DFT results

At the MACE-MPA-0 (machine-learned potential) level, CoPtNi2N in P4/mmm (remark: not the ground state) shows a volume of 10.9 Å³ per atom.
According to LAK, Sc3GaO in Pm-3m has a volume of 16.9 Å³ per atom.
According to HSE06+D3(BJ), ZrTiSe2Te2 in P3m1 (+1% [11-20] uniaxial strain) has a volume of 24.3 Å³ per atom.
At the EAM (force field) level, MoAu8 in I4/mmm shows a volume of 17.1 Å³ per atom.
At the SevenNet-l3i5 (machine-learned potential) level, LaRhAs in P63/mmc shows a volume of 22.1 Å³ per atom. When LaRhAs (I41md) is measured, the volume is 21.84 Å³/atom (diffraction).
According to GFN1-xTB (tight binding), zinc-blende SiGe (+0.75% [110] uniaxial strain) has a volume of 23.2 Å³ per atom.
According to GAM, Hg4ZnSe2Te3 in R3m (-2% biaxial strain parallel to (11-20)) has a volume of 34.5 Å³ per atom.
According to BEEF-vdW, Na2GeClBr3 in Immm has a volume of 31.9 Å³ per atom.